| Crystal | Symmetry | Case | Functional | Result | experiment |
|---|---|---|---|---|---|
| Sc₂Te₂Se | Fddd | - | HSE06 | theoretical direct band gap 0.93 eV; theoretical band gap including spin-orbit coupling 0.55 eV | - |
| Lu₁₅AgTi₁₆O₅₆ | C2/m | - | r2SCAN | D_calc 7.26 g/cm^3; energy above the convex hull of competing phases 31 meV/atom; cohesive energy 6.91 eV/atom | - |
| K₁₆N₁₅ClO₁₆F₃₂ | Cm | - | r2SCANh | volume per atom 15.9 Å³ per atom | - |
| PbSn₇Te₈ | Pmmm | - | r2SCAN+rVV10 | B0 46 GPa | - |
| CsHf₁₂In₃Bi₃ | C2/m | - | r2SCAN+rVV10 | weighted surface energy of the Wulff shape 0.41 J/m2; percentage area of the main crystallographic form in the equilibrium habit 81 %; flatness of the Wulff polyhedron 7.96; crystal elongation from the Wulff construction 1.02; equilibrium morphology sphericity 0.48 | - |
| T2-Mo₅SiB₂ | - | - | r2SCAN | shear modulus 155 GPa; Young's modulus E 393 GPa | shear modulus 151 GPa (single crystal, isotropic average of single-crystal elastic constants), Young's modulus 383 GPa (single crystal, isotropic average of single-crystal elastic constants) |
| AgCuBeSiTe4 | Pc | interstitial H | r2SCAN, against HSE06's band edges | donor CTL below the CB minimum 1.14 eV; depth ΔE of the deepest defect level from the closer of Ec and Ev 0.51 eV; acceptor ionization energy ΔEA from the valence band edge 0.51 eV; formation energy of interstitial H⁺ with the Fermi level at the valence band maximum 1.26 eV | - |
| Ga₂Al₇ | Immm | (100) slab | r2SCAN | work function 4.18 eV | - |
| LaCd₁₂Zn₃NTe₁₅ | R3m | (101̄1) slab | r2SCAN | surface energy γ 0.27 J/m2 | - |
| Li₂NiCoO₄ | P2/m | - | r2SCAN+U | B0 145 GPa | - |
| Li₂PbGeS₄ | I4̄2m | - | r2SCAN | theoretical E_gap 2.64 eV | band gap 2.41 eV |
| Mg₂CoNi₃ | P6₃/mmc | - | r2SCAN | enthalpy of formation -0.12 eV/atom | - |